Calculated properties

tetragonal Al4CoIr5 [P4/mmm, no. 123], at 5 GPa; PBEsol; volume: 13.0 Å³/atom
Zr8Rh [I4/mmm]; BEEF-vdW; volume: 21.8 Å³/atom
cubic ZnFeMnMo [F-43m, no. 216]; PBEsol; volume: 12.1 Å³/atom
hexagonal Ru2Te [P6_3/mmc, no. 194]; PBEsol; energy of formation: 0.37 eV/atom
LiLuNiPb [F-43m], +1.5% biaxial strain in the (001) plane, other dimensions held; LDA (remark: doubtful: the gap is so narrow that the bands may be inverted); hole mass (harmonic mean over directions): 0.216 m_e
monoclinic TaCsAs2O8 [C2/m, no. 12], +0.5% biaxial strain in the (010) plane; PET-MAD-S 1.6 (machine-learned potential); volume: 18.1 Å³/atom
AlGaTe2 [Cm], +3% biaxial strain in the (001) plane; r²SCAN+D3(BJ); hole mass (harmonic mean over directions): 0.263 m_e; energy relative to the unstrained cell: 14.45 meV/atom; mean in-plane stress, positive in tension: 2.380 GPa
cubic As4GeS8 [F-43m, no. 216], at 3 GPa; PBE0; calculated band gap: 2.19 eV
rhombohedral tellurium disulfide [R-3m, no. 166]; HSE06+D3(BJ); calculated band gap: 0.79 eV
cubic Cu7Zn [Fm-3m, no. 225]; r2SCAN; bulk modulus: 154 GPa
cubic Pb6Ir7Y4 [Im-3m, no. 229], +1% uniaxial strain along [001]; r2SCAN; volume: 20.6 Å³/atom
monoclinic CrMnSi2 [P2_1, no. 4]; r2SCAN; energy of formation: -0.25 eV/atom
rhombohedral lead metastannate [R-3, no. 148]; LDA; calculated smallest direct gap: 3.056 eV; vs lab value: PbSnO3 (Fd-3m): band gap = 2.8 eV (powder, UV-vis diffuse reflectance)
monoclinic Cd3Ag2Au4 [C2/m, no. 12], -1.6% biaxial strain in the (010) plane; HSE12s (remark: doubtful: the k-mesh, or the interpolation on it, may be too coarse); energy relative to the unstrained cell: 5.186 meV/atom; mean in-plane stress, positive in tension: -2.974 GPa
tetragonal AlCuAg2Se4 [I-4, no. 82]; PBEsol; energy of formation: -0.27 eV/atom
tetragonal Ti4NbN5 [I4/mmm, no. 139]; r2SCAN; volume: 9.8 Å³/atom
monoclinic CdCu2GeSe2Te2 [C2, no. 5]; mBJ; hole mass (harmonic mean over directions): 0.283 m_e
tetragonal Al2Ir3Ta [P4/mmm, no. 123]; RPA@r²SCAN; energy of formation: -0.92 eV/atom
HfZrSe2Te2 [P-3m1]; LDA (remark: doubtful: it includes the strain energy of another functional's geometry); energy of formation: -1.11 eV/atom
BaCoC2O6 [R-3m], spins alternating (10-11) planes; r2SCAN; density: 4.299 g/cm³; mean distance to the nearest neighbour: 1.525 Å
tetragonal Sn2Rh [I4/mcm, no. 140], +2% biaxial strain in the (110) plane, other dimensions held; r2SCAN; calculated band gap: 0.00 eV; vs lab value: unstrained Sn2Rh (C16, I4/mcm): band gap = 0 eV (a metal, no gap)
Fe4IrCoGe2 [P-4m2]; HSE06; density of states within about 0.2 eV of the Fermi level: 0.222 states/eV per atom; spin polarisation near the Fermi level: 27.75 %; largest spin moment on one atom: 3.160 μB
monoclinic Ga3AsSb2 [Cm, no. 8]; HSEsol; calculated band gap: 0.00 eV
monoclinic C5FeO5 [C2/c, no. 15], at 0.5 GPa; r²SCAN+D3(BJ); calculated band gap: 3.83 eV